## MnFe2OsPt2 [P4/mmm]
DFT (PBE) results
formation energy from the elements: -0.2 eV atom⁻¹

## BaFeO6Te [P312]
a learned potential, on a structure that the potential relaxed and DFT didn't results
volume after relaxation with a machine-learning interatomic potential instead of DFT: 14.25 Å³ per atom
ΔE_f with both energy and relaxation from an ML potential instead of DFT: -1.825 eV atom⁻¹
MLP-predicted formation energy with respect to competing phases for a structure relaxed by the MLP only, without DFT: 23 meV per atom

## O2W [P2_1]
r2SCAN meta-GGA results
formation energy from the elements: -2.1 eV atom⁻¹
measured: O2W (P21/c): formation enthalpy -589.6 kJ/mol (298 K, Kubaschewski thermochemical tables)

## BLuO3 [Pnma]
r2SCAN meta-GGA results
average volume per atom: 10 Å³ per atom
measured: BLuO3 (R-3c): volume 11.31 Å³/atom (diffraction)

## B4Co2FeNi [Pmm2]
r2SCAN meta-GGA results
computed bandgap energy: 0.0 eV

## C5Ta4U [R-3m]
the free ion's multiplets results
effective magnetic moment of the free f ion at 300 K: 3.7 Bohr magnetons

## Cd2Ga2Sm [Imma]
r2SCAN meta-GGA results
remark: 4f levels left out
computed bandgap energy: 0.0 eV

## Li5In4 [P-3m1]
r2SCAN meta-GGA results
formation energy from the elements: -0.4 eV atom⁻¹

## F5Fe3O2 [C2]
r²SCAN+U results
crystallographic density D_x: 4.33 g/cm³
decomposition energy ΔE_d (compound minus competing phases): 22 meV per atom

## AlCaLiN2 [P2_1/c]
HSE06 hybrid DFT results
computed direct gap E_g^dir: 4.04 eV

## CuF6NaV [Pc]
r2SCAN meta-GGA results
formation energy from the elements: -2.7 eV atom⁻¹

## As2GaMn3 [Cmcm]
r2SCAN meta-GGA results
remark: the magnetic order is undecided
net magnetic moment μ: 0.0 μ_B/atom

## FeMnSi [Pnma]
r2SCAN meta-GGA results
crystallographic density D_x: 6.25 g/cm³
decomposition energy ΔE_d (compound minus competing phases): 149 meV per atom
cohesive energy E_c: 4.39 eV atom⁻¹
density of states at the Fermi energy: 0.38 per eV per atom

## GeH3Rb [P2_1/m]
G0W0@r²SCAN, before the exciton results
computed G0W0 band gap without excitonic effects: 4.47 eV

## KNbO3 [P4mm]
r²SCANh results
computed bandgap energy: 2.8 eV

## ClIrTe [Pmmn]
r²SCAN+rVV10 results
crystallographic density D_x: 8.38 g/cm³
cohesive energy E_c: 4.26 eV atom⁻¹
density of states at the Fermi energy: 0.055 per eV per atom

## Co2I2O [I4/mmm]
r²SCAN+U+rVV10 results
average volume per atom: 23 Å³ per atom

## CeIn4Pt [Cmcm]
r2SCAN meta-GGA results
largest atomic magnetic moment: 1.06 Bohr magnetons
magnetization: 0.00 T
absolute value of the spin polarization at E_F: 0.0 %
energy change from FM to the most stable non-FM ordering: -19 meV per magnetic atom

## CuNa4O4 [I4/m]
r²SCAN+rVV10 results
computed bandgap energy: 0.2 eV

## As2HgLi4Se8 [P-4]
DD-r²SCANH with spin-orbit coupling results
computed bandgap energy: 2.5 eV

## fergusonite LuNbO4 [C2/c]
HSE06 hybrid DFT results
formation energy from the elements: -3.3 eV atom⁻¹

## HfO4Sn [Pnc2]
r²SCANh results
formation energy from the elements: -2.8 eV atom⁻¹

## B2NiO6Sn [R-3]
r²SCAN+U results
average volume per atom: 9 Å³ per atom

## AsKSn [P6_3mc]
HSE06 hybrid DFT results
computed direct gap E_g^dir: 0.92 eV
computed band gap in the presence of spin-orbit coupling: 0.87 eV
measured: optical gap 0.65 eV (from a Tauc plot for an indirect gap, at an unstated temperature, by diffuse reflectance)